Computed values

CoNi3Si4V4 in #25; DFT-PBEsol; elastic Debye temperature: 479.3 K
Fe3Ir in P4/mmm, +2.4% biaxial strain in the (001) plane; DFT (LDA); density of states within about 0.2 eV of the Fermi level: 0.957 states/eV per atom; mean Fermi velocity: 2.904 10⁵ m/s; spin polarisation near the Fermi level: -8.30 %; largest spin moment on one atom: 2.603 μB
CsFGeO3Pb in #187; hybrid DFT (HSE06); computed smallest direct gap: 4.427 eV
HgS3TeZn3 in #160; PET-OMat-S (machine-learned potential); volume: 23.7 Å³/atom
Ag2AuPt in #166, uniaxial strain ε = +1.2% along [0001]; PET-MAD-S 1.6 (machine-learned potential); energy relative to the unstrained cell: 1.028 meV/atom; uniaxial stress, positive in tension: 1.671 GPa
O8W3Zr in #8; MACE-MPA-0 (machine-learned potential) (remark: doubtful: it relaxed to a cell whose proportions differ from the given one's by over 8%); lowest optical phonon at the zone centre (negative if imaginary): 76.71 cm⁻¹
FeRh in Pmma; DFT-PBEsol (remark: not the ground state); volume: 12.2 Å³/atom [experiment: FeRh (Pm-3m): volume 13.41 Å³/atom (diffraction)]
NbSi4Ti2V in #47, (010) biaxial strain, ε = -3%; PET-OMat-S (machine-learned potential); volume: 14.2 Å³/atom
CdSe4Sn2Zn in #121; revM06; volume: 31.5 Å³/atom
HfSi in #216; hybrid DFT (HSE06); computed smallest direct gap: 0.536 eV
Bi2P6Sn3 in #160; MGGAC; density of states within about 0.4 eV of the Fermi level: 0.234 states/eV per atom
In5AlP2As4 in P4mm, +2% uniaxial strain along [110]; WC; density of states within about 0.4 eV of the Fermi level: 0.461 states/eV per atom